Computed values

We ran PBE on FePtNi6 in Fm-3m (-1% isotropic strain within the (111) plane) and found that its mean atomic volume is 12 Å^3/atom. When BaSrRu2O6 in Imm2 (-0.8% biaxial strain in the (001) plane) is calculated with MACE-MPA-0 (machine-learned potential), the mean atomic volume is 13 Å^3/atom. When In2GaAs3 in P3m1 is calculated with PBE+D3(BJ), the mean atomic volume is 27 Å^3/atom. When Li2TaNbO6 in R-3 is calculated with WC, the mean atomic volume is 11 Å^3/atom. We ran PBE on Zr6NiTe2 in P-62m and found that its mean atomic volume is 21 Å^3/atom. We ran PBE+D3(BJ) on InGaSe2 in R3m and found that its mean atomic volume is 27 Å^3/atom. We ran PET-OMat-S (machine-learned potential) on TiRuNi2Si8 in P2/m (P = 4 GPa) and found that its mean atomic volume is 14 Å^3/atom. We ran PBE on HfZr2Ti3N6 in P3m1 (-0.5% biaxial strain in the (11-20) plane) and found that its mean atomic volume is 11 Å^3/atom. We ran PBEsol on Ga2AlAs3 in Imm2 (+0.8% isotropic strain within the (001) plane) and found that its mean atomic volume is 23 Å^3/atom. We ran MACE-MPA-0 (machine-learned potential) on ScInAl2O6 in R3 and found that its mean atomic volume is 11 Å^3/atom. When InBN2 in P-4m2 (+1% uniaxial strain along [110]) is calculated with LDA, the mean atomic volume is 10 Å^3/atom. As measured, unstrained MgO (Fm-3m) has a volume of 9.33 Å³/atom (diffraction). We ran PET-OMAD-S (machine-learned potential) on MgO in Fm-3m (+2.4% biaxial strain in the (111) plane) and found that its mean atomic volume is 10 Å^3/atom. When ScCo6P4 in P-6m2 is calculated with PBE, the mean atomic volume is 11 Å^3/atom. When InGaP2 in P3m1 is calculated with MACE-MPA-0 (machine-learned potential), the mean atomic volume is 24 Å^3/atom. We ran MACE-MPA-0 (machine-learned potential) on Pb3HfTi2O9 in Cmmm and found that its mean atomic volume is 13 Å^3/atom. When GaAlN2 in R3m (P = 3 GPa) is calculated with MACE-MPA-0 (machine-learned potential), the mean atomic volume is 11 Å^3/atom.